Computed values

With GGA-PBEsol, we obtain for tetragonal CuIn3Sb2Se2 (No. 115) a formation energy of -0.19 eV/atom.
Calculations on NbMoRuPt (F-43m) with GGA-PBEsol yield a density of states within about 0.2 eV of the Fermi level of 1.104 states/eV per atom and a mean Fermi velocity of 3.236 10⁵ m/s.
Calculations on Fe3CoSi4 (R3) with r²SCAN (remark: doubtful) yield a formation energy of -0.34 eV/atom.
With PET-OMat-S (machine-learned potential), we obtain for tetragonal Y4AlS3 (No. 139) a formation energy of -1.58 eV/atom.
Calculations on HfO2 (Pca21) (+3.38% shear strain between [010] and [001]) with HSE06+BSE yield a binding energy of the lowest direct exciton of 0.599 eV, an energy of the lowest bright exciton of 5.735 eV and a refractive index at 589 nm with excitons of 2.247. In experiments on unstrained HfO2 (phase not stated), the refractive index is 2.08 (at 600 nm, 298 K).
With r²SCAN, we obtain for CuBiTe (C2/c) a formation energy of -0.01 eV/atom.
With LDA, we obtain for RuPt2PdSi4 (Pm) a density of states within about 0.2 eV of the Fermi level of 0.290 states/eV per atom.
With MACE-MPA-0 (machine-learned potential), we obtain for rhombohedral Hf3Fe4In (No. 166) a shear modulus (Hill average) of 76.18 GPa, a Young's modulus (Hill average) of 193.1 GPa, an elastic constant C11 of 243.9 GPa, an elastic constant C12 of 91.11 GPa, an elastic constant C13 of 84.74 GPa and an elastic constant C33 of 237.4 GPa.
With GLLB-SC, we obtain for monoclinic BiSb3S2Se2Te2 (No. 6) a theoretical smallest direct gap of 0.693 eV.
Calculations on orthorhombic indium(II) sulfide (No. 58) with GGA-PBEsol yield a volume of 23.1 Å³/atom. In experiments on InS (Pnnm), the volume is 23.29 Å³/atom (diffraction).
With HSE, we obtain for monoclinic WSb4 (No. 15) a theoretical band gap of 0.00 eV.
Calculations on Zn2SiO4 (I-42d) (-3% uniaxial strain along [001], other dimensions held) with GGA-PBEsol (remark: doubtful) yield a hole mass (harmonic mean over directions) of 2.577 m_e.
Calculations on hexagonal KErS2 (No. 194) with HSE yield a largest spin moment on one atom of 2.997 μB.
Calculations on a sheet of C3NH5Cl with rVV10 yield a mean electron effective mass of 5.85 m_e.
With GGA-PBEsol, we obtain for tetragonal Fe2Ir5Ni2Si (No. 123) (remark: doubtful) a density of states within about 0.2 eV of the Fermi level of 1.164 states/eV per atom.
With EAM (force field), we obtain for trigonal CoAg4Cu5 (No. 156) (remark: without LO-TO splitting) a highest zone-center phonon frequency of 258 cm-1.